First-principles data

Experiment gives unstrained SiC (8-layer polytype, P63mc) a volume of 10.34 Å³/atom (diffraction). At the MACE-MPA-0 (machine-learned potential) level, 8H-silicon carbide (biaxially strained by +1.6% in the (0001) plane) shows a volume of 11 Å³ per atom.
At the DFT (PBEsol) level, PdCd3 (Pm-3m) shows a volume of 18 Å³ per atom.
At the PET-OMAD-S+D3(BJ) (machine-learned potential) level, Y3Sc2N5 (R-3m, #166) shows an elastic constant C44 of 146.9 GPa.
According to MACE-MPA-0 (machine-learned potential), Ba2TiTaO6 (P4/mmm) has a volume of 14 Å³ per atom.
At the DFT (PBEsol) level, KLaCo2O6 (P4/mmm, #123) shows a volume of 11 Å³ per atom.
At the DFT (PBE) level, InGa2Sb3 (Imm2, #44) shows a lattice constant a of 4.479 Å, a lattice constant b of 13.45 Å, a lattice constant c of 6.351 Å, a density of 5.380 g/cm³ and a mean distance to the nearest neighbour of 2.713 Å.
At the PET-OMat-S+D3(BJ) (machine-learned potential) level, ordered GaP0.5As0.5 (P3m1, #156) (shear strain of +4.5% between the [11-20] and [1-100] directions) shows an energy relative to the unstrained cell of 5.720 meV/atom and a shear stress of 1.933 GPa.
According to SevenNet-0 (machine-learned potential), Na2MnZnSb2 (P-4m2, #115) (biaxially strained by +3% in the (001) plane) has a volume of 26 Å³ per atom.